First-principles data

Formula	Space group	Theory	Energy of Mn²⁺'s emission [eV]
ZnSiS$_3$	C2/m	a hybrid's calculation of manganese's light (HSE06 ΔSCF on r2SCAN+U's structure, scaled to measurement)	1.93